Computed values

MnPtPd2 (space group P4/mmm) was studied in r2SCAN, where its cell parameter a equals 3.906 angstrom and its unit-cell edge length c equals 3.898 angstrom.

Within r2SCAN, a Mo(Co) center in C15 Co2Ta (1 in every 16 substituted) is found to have a cell parameter a of 6.803 angstrom, an average distance from the dopant site to its 6 nearest neighbors of 2.459 angstrom and a relative change in volume per atom of 2.140 %.

A Ru(V) center in palmierite-type V2Ba3O8 (1 in every 8 substituted) was studied in r2SCAN, where its cell parameter a equals 5.797 angstrom, its unit-cell edge length c equals 21.40 angstrom, its average distance from the dopant site to its 4 nearest neighbors equals 1.820 angstrom and its relative change in volume per atom equals 0.542 %.

AlIn2Sc5 (space group I4/mmm) was studied in r2SCAN, where its cell parameter a equals 4.428 angstrom, its unit-cell edge length c equals 18.07 angstrom, its density ρ equals 4.512 g/cm3, its average distance from each atom to its closest neighbor equals 3.117 angstrom and its closest atom–atom distance equals 3.112 angstrom.

RaPo (space group Fm-3m) was studied in HSE06, where its cell parameter a equals 7.375 angstrom, its density ρ equals 7.202 g/cm3, its average distance from each atom to its closest neighbor equals 3.688 angstrom and its closest atom–atom distance equals 3.688 angstrom.

Ti substituting for V (next to 3 F and 3 O) in V4O3F5 (space group Imm2) (1 in 12) was studied in r2SCAN, where its cell parameter a equals 6.088 angstrom, its unit-cell edge length b equals 6.846 angstrom, its unit-cell edge length c equals 6.479 angstrom, its average distance from the dopant site to its 6 nearest neighbors equals 1.996 angstrom and its relative change in volume per atom equals 0.558 %.

Within r2SCAN, Mg2Au2Ag (space group P4/mbm) is found to have a cell parameter a of 7.532 angstrom and a unit-cell edge length c of 3.241 angstrom.

A Te(S) center in TiS (space group P-6m2) (1 in every 27 substituted) was studied in r2SCAN, where its cell parameter a equals 3.284 angstrom, its unit-cell edge length c equals 3.230 angstrom, its average distance from the dopant site to its 6 nearest neighbors equals 2.623 angstrom and its relative change in volume per atom equals 1.659 %.

Co3Cr (space group P6_3/mmc) was studied in PBEsol (remark: doubtful), where its cell parameter a equals 4.904 angstrom and its unit-cell edge length c equals 3.908 angstrom.

Within r2SCAN, ZnPd5Pt4 (space group Pmmm) is found to have a cell parameter a of 2.777 angstrom, a unit-cell edge length b of 3.854 angstrom, a unit-cell edge length c of 13.91 angstrom, a density ρ of 15.37 g/cm3, an average distance from each atom to its closest neighbor of 2.734 angstrom and a closest atom–atom distance of 2.675 angstrom.

Within PBEsol, Fe7Ir (space group I4/mmm) is found to have a cell parameter a of 4.020 angstrom and a unit-cell edge length c of 11.44 angstrom.

Within r2SCAN, GeSiO4 (space group Cc) is found to have a cell parameter a of 9.087 angstrom, a unit-cell edge length b of 4.835 angstrom, a unit-cell edge length c of 8.775 angstrom, a density ρ of 3.117 g/cm3, an average distance from each atom to its closest neighbor of 1.632 angstrom and an interaxial angle β in the conventional cell of 114.4 degrees.

B6N3P2As (space group P3m1) was studied in r2SCAN, where its cell parameter a equals 2.948 angstrom and its unit-cell edge length c equals 14.49 angstrom.

Within HSE06, AgAuInAlTe4 (space group C2) is found to have a cell parameter a of 8.892 angstrom, a unit-cell edge length b of 12.95 angstrom, a unit-cell edge length c of 6.287 angstrom, a density ρ of 6.209 g/cm3, an average distance from each atom to its closest neighbor of 2.699 angstrom and a mean interatomic distance between silver and its 4 nearest neighbouring atoms of 2.783 angstrom.

A Te(Se) center in ScYSe2 (space group R-3m) (1 in every 14 substituted) was studied in r2SCAN, where its cell parameter a equals 3.993 angstrom, its unit-cell edge length c equals 19.54 angstrom, its average distance from the dopant site to its 6 nearest neighbors equals 2.992 angstrom and its relative change in volume per atom equals 1.685 %.

Within r2SCAN, Sc substituting for Y (next to 1 Sn, 6 Y and 7 Zn) in Y6Zn5Sn (space group Immm) (8.33% Sc) is found to have a cell parameter a of 5.061 angstrom, a unit-cell edge length b of 7.165 angstrom, a unit-cell edge length c of 15.21 angstrom, an average distance from the dopant site to its 14 nearest neighbors of 3.238 angstrom and a relative change in volume per atom of -1.486 %.

Within r2SCAN, a Ca(Mg) center in CuMgBaAs2 (space group I-4m2) (1 in every 5 substituted) is found to have a cell parameter a of 4.295 angstrom, a unit-cell edge length c of 12.77 angstrom, an average distance from the dopant site to its 4 nearest neighbors of 2.746 angstrom and a relative change in volume per atom of 2.183 %.

Within r2SCAN, an As(Si) center in CoIrTiSi (space group F-43m) (1 in every 8 substituted) (remark: not the ground state) is found to have a cell parameter a of 5.949 angstrom, an average distance from the dopant site to its 8 nearest neighbors of 2.619 angstrom and a relative change in volume per atom of 0.804 %.

Within r2SCAN, a Hf(Y) center (next to 2 Pt, 1 S and 3 Se) in PtY4Se2S (space group P2/m) (1 in every 16 substituted) is found to have a cell parameter a of 7.068 angstrom, a unit-cell edge length b of 3.960 angstrom, a unit-cell edge length c of 7.112 angstrom, an average distance from the dopant site to its 6 nearest neighbors of 2.783 angstrom and a relative change in volume per atom of -0.909 %.

Within r2SCAN, Zr substituting for Hf in ScHf2B6 (space group P-31m) (1 in 12) is found to have a cell parameter a of 5.438 angstrom, a unit-cell edge length c of 3.491 angstrom, an average distance from the dopant site to its 12 nearest neighbors of 2.526 angstrom and a relative change in volume per atom of 0.257 %.

Cd substituting for Ga in SrPtGa (space group P63/mmc) (1 in 8) was studied in r2SCAN, where its cell parameter a equals 4.378 angstrom, its unit-cell edge length c equals 8.775 angstrom, its average distance from the dopant site to its 3 nearest neighbors equals 2.697 angstrom and its relative change in volume per atom equals 0.516 %.

SnRu2Er (space group I4/mmm) was studied in PBEsol, where its cell parameter a equals 4.578 angstrom, its unit-cell edge length c equals 6.477 angstrom, its density ρ equals 11.94 g/cm3, its average distance from each atom to its closest neighbor equals 2.804 angstrom and its mean interatomic distance between ruthenium and its 8 nearest neighbouring atoms equals 2.804 angstrom.

A thin film exposing the (001) face of Al2CoHf (film thickness ~13 Å, plane indexed on the ordered lattice) was studied in PBEsol, where its cell parameter a equals 3.944 angstrom, its unit-cell edge length b equals 9.281 angstrom, its average distance from each atom to its closest neighbor equals 2.457 angstrom and its distance between the outermost atomic planes equals 12.39 angstrom.

An Al(Zn) center in Bi2ZnLa6 (space group P-62m) (Al doping level: 16.7%) was studied in r2SCAN, where its cell parameter a equals 8.747 angstrom, its unit-cell edge length c equals 4.505 angstrom, its average distance from the dopant site to its 6 nearest neighbors equals 3.228 angstrom and its relative change in volume per atom equals -0.107 %.

Within r2SCAN, a Sc(Al) center (site 1 of 2) in D022 Al3Ti (1 in every 27 substituted) is found to have a cell parameter a of 3.857 angstrom, a unit-cell edge length c of 8.538 angstrom, an average distance from the dopant site to its 12 nearest neighbors of 2.875 angstrom and a relative change in volume per atom of 1.472 %.

Ni substituting for Au (14-fold site) in Ca4Au3Sb (space group I4/mmm) (1 in 12) was studied in r2SCAN, where its cell parameter a equals 5.217 angstrom, its unit-cell edge length c equals 14.47 angstrom, its average distance from the dopant site to its 14 nearest neighbors equals 3.368 angstrom and its relative change in volume per atom equals -0.806 %.

Within r2SCAN, a Pb(Tl) center in Tl3PO4 (space group P6_3) (Pb doping level: 5.56%) is found to have a cell parameter a of 8.501 angstrom, a unit-cell edge length c of 5.070 angstrom, an average distance from the dopant site to its 3 nearest neighbors of 2.324 angstrom and a relative change in volume per atom of -0.407 %.

Within r2SCAN, AlGa2BAs4 (space group Cm) is found to have a cell parameter a of 12.76 angstrom, a unit-cell edge length b of 3.842 angstrom and a unit-cell edge length c of 6.731 angstrom.

Within PBEsol, Mn2Ca2P2N (space group C2/m) is found to have a cell parameter a of 10.49 angstrom, a unit-cell edge length b of 3.680 angstrom, a unit-cell edge length c of 6.613 angstrom, a density ρ of 4.176 g/cm3, an average distance from each atom to its closest neighbor of 2.109 angstrom and an interaxial angle β in the conventional cell of 124.1 degrees.

PbCl2-type CaF2 was studied in HSE06, where its cell parameter a equals 5.961 angstrom, its unit-cell edge length b equals 3.607 angstrom and its unit-cell edge length c equals 7.013 angstrom. Measurements on CaF2 (Pnma) find a = 6.018, b = 3.614, c = 7.023 Å (single crystal, single-crystal X-ray diffraction, on the paper's own axes).

Zn substituting for Mg (site 5 of 5) in Mg15Y (space group P-6m2) (1 in 30) was studied in r2SCAN, where its cell parameter a equals 6.469 angstrom, its unit-cell edge length c equals 10.21 angstrom, its average distance from the dopant site to its 12 nearest neighbors equals 3.156 angstrom and its relative change in volume per atom equals -1.444 %.

Within r2SCAN, Ag2ZnSnS3Te (space group P1) is found to have a cell parameter a of 5.658 angstrom, a unit-cell edge length b of 5.660 angstrom and a unit-cell edge length c of 7.345 angstrom.